AgHf2 (100) (I4/mmm) (4.8 Å thick layer) was studied in PBE, where its WF equals 3.68 eV. Mn3CrTe4 (10-10) (P-3m1) (7.1 Å thick layer) was studied in PBEsol (remark: not the ground state), where its WF equals 4.54 eV. Within optB88-vdW, a (0001)-cut slab of niobium disilicide (NbSi2) (approximately 9 Å thick, with Mo on the outermost Nb sites) is found to have a WF of 4.60 eV. Within PBE+D3(BJ), a sheet of HfZrSe2Te2 (Pm) (3 layers) (remark: doubtful) is found to have a WF of 4.82 eV. The (111) surface of Sc (Fm-3m) (5.4 Å film) was studied in LDA, where its WF equals 2.98 eV. In the lab, Sc (P63/mmc) shows a work function of 3.5 eV. Within PBEsol, B2 nickel monoaluminide (110) (12.3 Å thick layer) is found to have a WF of 4.86 eV. Experiment gives it a work function of 4.81 eV (CsCl structure (B2), (110) face, photoemission low-energy cutoff). The (001) surface of CoPdGe2 (P21) (14.6 Å film) was studied in LDA, where its WF equals 4.70 eV. VTiSi4 (010) (P21/m) (7.1 Å thick layer) was studied in LDA, where its WF equals 4.54 eV. A (010)-cut slab of titanium monosilicide (TiSi) (ca. 9 Å thick) was studied in LDA, where its WF equals 4.16 eV. Within PBEsol, CoFeSi4 (11-20) (R-3m) (7.6 Å thick layer) (remark: doubtful) is found to have a WF of 4.90 eV. orthorhombic SnAg3 (100) (9.6 Å thick layer) was studied in PBEsol (remark: doubtful), where its WF equals 4.55 eV. Within PBE, the (11-20) surface of PbSiGe2 (P3m1) (6.3 Å film) is found to have a WF of 4.63 eV. ThCr2Si2-type Co2ScSi2 (100) (5.6 Å thick layer) was studied in PBEsol, where its WF equals 4.53 eV. ZnAuHf4 (100) (C2/m) (11.4 Å thick layer) was studied in PBEsol, where its WF equals 4.12 eV. Within r2SCAN+D3(BJ), the (10-10) surface of silver subfluoride (Ag2F) (P-3m1) (7.6 Å film) is found to have a WF of 4.71 eV. CrMo3N4 (11-20) (P-6m2) (7.0 Å thick layer) was studied in LDA (remark: doubtful), where its WF equals 4.70 eV. Within LDA, the (001) surface of WMo (P21/m) (10.4 Å film) is found to have a WF of 4.37 eV. PtIrGe2 (100) (Pmn21) (7.4 Å thick layer) was studied in r2SCAN+rVV10, where its WF equals 4.87 eV. CoCuYP2 (100) (I-4m2) (3.9 Å thick layer) was studied in LDA, where its WF equals 4.85 eV. A (010)-cut slab of MoWTa (thickness ≈ 14 Å, indices referred to the ordered cell, Ru substituted for the outermost Mo) was studied in PBE, where its WF equals 4.45 eV. AuPd (11-20) (P-6m2) (8.4 Å thick layer) was studied in optB88-vdW, where its WF equals 5.42 eV. A (001)-cut slab of cobalt monosilicide (CoSi) (approximately 9 Å thick, with Pd on the outermost Co sites) was studied in r²SCAN, where its WF equals 4.63 eV. Within r²SCAN, hexagonal close-packed yttrium (10-11) (10.9 Å thick layer) is found to have a WF of 3.22 eV. In experiments on Y (P63/mmc), the work function is 3.1 eV (photoelectric measurement). Within LDA, θ-tantalum nitride (11-20) (P-6m2) (7.3 Å thick layer) is found to have a WF of 4.65 eV. Experiment gives TaN (phase not stated) a work function of 4.3 eV (film, approximate, gate metal). Within PBEsol, the (101) surface plane of khatyrkite (CuAl2) (7.5 Å thick layer) is found to have a WF of 4.50 eV. The (110) surface of CoPd2Ni (Pmmm) (4.3 Å film) was studied in LDA, where its WF equals 5.41 eV. Au2Y3 (100) (P4/mbm) (12.1 Å thick layer) was studied in LDA, where its WF equals 3.71 eV. Within PBE+D3(BJ), an ultrathin sheet of MoWTe4 (Pmn21) (N = 2 layers) is found to have a WF of 4.38 eV. A (110) film of FeRh (about 10 Å thick, with In for the outermost Fe) was studied in PBEsol, where its WF equals 4.42 eV. A (110)-cut slab of ZnZrHf (approximately 9 Å thick, with Mg on the outermost Zn sites) was studied in PBEsol, where its WF equals 4.17 eV. Within PBE, B1 indium nitride (110) (11.5 Å thick layer) is found to have a WF of 4.50 eV. orthorhombic nickel germanide (010) (Pnma) (6.9 Å thick layer) was studied in PBEsol, where its WF equals 4.66 eV.